Computed values

| Crystal | Symmetry | Case | Functional | Remark | Result | measured |
|---|---|---|---|---|---|---|
| PdCrO2 | C2/m | -1.5% biaxial strain in the (010) plane | DFT-PBE | - | electronic DOS in a window of about ±0.4 eV centered on the Fermi energy 0.284 states/eV per atom; highest spin magnetic moment among all atomic sites 2.620 μB; E_strained − E_unstrained 6.552 meV per atom; ⟨σ∥⟩ (tension positive) -6.041 GPa | PdCrO2 (R-3m): ordered moment 2.2 μB (for Cr, at 2 K, by neutron diffraction, on a single crystal) |
| CoFe | No. 166 | - | DFT-PBEsol | - | a 2.489 Å; lattice constant c 12.08 Å; crystallographic density Dx 8.822 g/cm³; average distance from each atom to its closest neighbor 2.474 Å; minimum Co–neighbor distance d_min 2.474 Å | CoFe (phase not stated): density 8031 kg/m³ |
| LiPd2FeO4 | C2/m | +2% biaxial strain in the (010) plane | DFT-PBE | - | electronic DOS in a window of about ±0.2 eV centered on the Fermi energy 0.467 states/eV per atom; spin polarisation in the vicinity of the Fermi level -21.97 %; highest spin magnetic moment among all atomic sites 1.946 μB; E_strained − E_unstrained 8.427 meV per atom; ⟨σ∥⟩ (tension positive) 6.456 GPa | - |
| KAlF4 | No. 119 | [100], [001] shear strain component = +4.5% | HSE06+D3(BJ)-ATM | - | computed min. direct gap 8.620 eV | - |
| CdPbSSe | No. 156 | - | DFT-PBE | - | average electron effective mass 0.27 mₑ | - |
| In4BP3Sb2 | No. 160 | - | PET-OMat-S (machine-learned potential) | - | V/N 27.0 Å^3/atom | - |
| BaSrNb2O6 | P4/mmm | at 5 GPa | MS2 | - | computed E_gap 0.00 eV | - |
| CuAu-ordered InGaSb2 | - | - | PET-OMAD-S (machine-learned potential) | - | bulk modulus K 43 GPa | - |
| Au | Im-3m | - | EAM (force field) | - | E − E_fcc 20.55 meV per atom | - |
| Bi3SbTe6 | No. 160 | biaxial ε∥ = -3%, (0001) plane | GFN1-xTB (tight binding) | - | E_strained − E_unstrained 10.27 meV per atom; ⟨σ∥⟩ (tension positive) -1.847 GPa | - |
| NbS2Br2 | - | sheet | HSE06@PBE | - | electron affinity (EA) 3.42 eV | - |
| K2RbBiI6 | No. 225 | - | PBEsol0 | - | computed E_gap 4.19 eV | - |
| NiMo | No. 123 | - | DFT-PBEsol | without LO-TO splitting | highest-frequency Γ mode without LO–TO splitting 248 cm-1 | - |
| AuBr | - | 2D sheet, uniaxially strained in-plane by +6%, normal to a shortest lattice vector | TPSS | - | ionisation energy 5.43 eV | - |
| Ba3GeS4 | Pm-3m | - | MACE-MPA-0 (machine-learned potential) | - | V/N 30.9 Å^3/atom | - |
| Cs2LiBiBr6 | No. 123 | - | PET-OMat-S (machine-learned potential) | - | enthalpy of formation -1.44 eV/atom | - |
| A15 Ti3Au | - | - | DFT (r2SCAN) | - | enthalpy of formation -0.40 eV/atom | - |
| LiGaSe2 | No. 46 | - | DFT-PBEsol | - | computed E_gap 0.23 eV | LiGaSe2 (Pna21): band gap 3.13 eV (295 K, optical transmittance) |
| Sr2BiNbO6 | No. 123 | at 20 GPa | DFT-PBE | - | (V − V0)/V0 -12.16 % | - |
| ZrTaSi4 | No. 22 | - | DFT-PBE | - | electronic DOS in a window of about ±0.2 eV centered on the Fermi energy 0.228 states/eV per atom | - |
| Ho4CoAl12 | No. 229 | - | DFT-PBE | - | V/N 18.4 Å^3/atom | - |
| CsRbSnI6 | F-43m | - | DFT-PBEsol | without LO-TO splitting | highest-frequency Γ mode without LO–TO splitting 159 cm-1 | - |
| Ca3HgCu2O6 | P2/m | - | SevenNet-0 (machine-learned potential) | without LO-TO splitting | highest-frequency Γ mode without LO–TO splitting 797 cm-1 | - |
| RuFe | Cm | +1% biaxial strain in the (001) plane, other dimensions held | DFT-PBEsol | doubtful | average distance from each atom to its closest neighbor 2.509 Å; d_min(Fe–first shell) 2.490 Å; maximum first-shell Fe–neighbour separation r_max 2.638 Å | - |
| Cd3HgS3Se | No. 156 | - | DFT-PBE | - | single-crystal elastic constant C44 13.44 GPa; Hill-averaged Poisson ratio 0.358; longitudinal sound velocity vl (polycrystalline) 3.627 km s⁻¹; aggregate shear-wave velocity VS 1.706 km s⁻¹; ΘD (elastic) 190.0 K | - |
| ZrSi7C8 | No. 6 | - | HSE06@PBE | - | computed E_gap 2.55 eV | - |
| YScAlN3 | No. 44 | - | DFT-PBE | doubtful | average electron effective mass 0.30 mₑ | - |
| ScLuAl2O6 | No. 121 | - | SevenNet-l3i5 (machine-learned potential) | - | lowest zone-centre optic mode frequency (negative when imaginary) -253.1 cm-1 | - |
| Sn2W2S7Se | No. 156 | - | PET-MAD-S 1.6 (machine-learned potential) | doubtful: it includes the strain energy of another functional's geometry | enthalpy of formation -0.42 eV/atom | - |
| YSc | P-6m2 | +1.2% biaxial strain in the (0001) plane | PBEsol+SOC | doubtful | average vF 2.439 10⁵ m/s | - |
| BiBr3 | P6322 | -4.5% biaxial strain in the (0001) plane, other dimensions held | GLLB-SC | - | average electron effective mass 0.57 mₑ | - |
| CsNi2F7 | No. 65 | - | PBE+U | - | enthalpy of formation -2.07 eV/atom | - |